First-principles data

- Ni3Sn2Sb2 (space group C2/m): optB88-vdW volume 19.2 Å³ per atom
- SnCSi6 (space group P-42m): rSCAN volume 18.7 Å³ per atom
- ordered Sn0.5Ge0.1Si0.4 (space group Imm2), under biaxial strain of -2% in the (001) plane: LDA volume 25.9 Å³ per atom
- ordered PbS0.25Se0.75 (space group Pmmm): PET-OMAD-S (machine-learned potential) volume 27.8 Å³ per atom
- InGaPAs (space group Pmm2): PBE+D3(BJ) volume 24.5 Å³ per atom
- Nb7Pt6 (space group R-3m): RPBE volume 17.3 Å³ per atom
- 4H-copper: SevenNet-0 (machine-learned potential) volume 11.8 Å³ per atom [experiment: Cu (Fm-3m): volume 11.60 Å³/atom (diffraction)]
- GaAlNP (space group P-6m2): PBE volume 15.8 Å³ per atom
- PbZnSSe (space group Pmm2): r2SCAN volume 28.2 Å³ per atom
- cobalt monoxide (space group P4_2/mmc): RPBE+U (remark: doubtful) volume 12.3 Å³ per atom [experiment: CoO (Fm-3m): volume 9.71 Å³/atom (diffraction)]
- Mg5In (space group P-62m), -1.5% uniaxial strain along [0001]: PET-MAD-S 1.6 (machine-learned potential) volume 22.4 Å³ per atom
- thorium platinum silicide ThPt2Si2 (space group I4/mmm), under biaxial strain of -3.6% in the (100) plane: LDA volume 16.8 Å³ per atom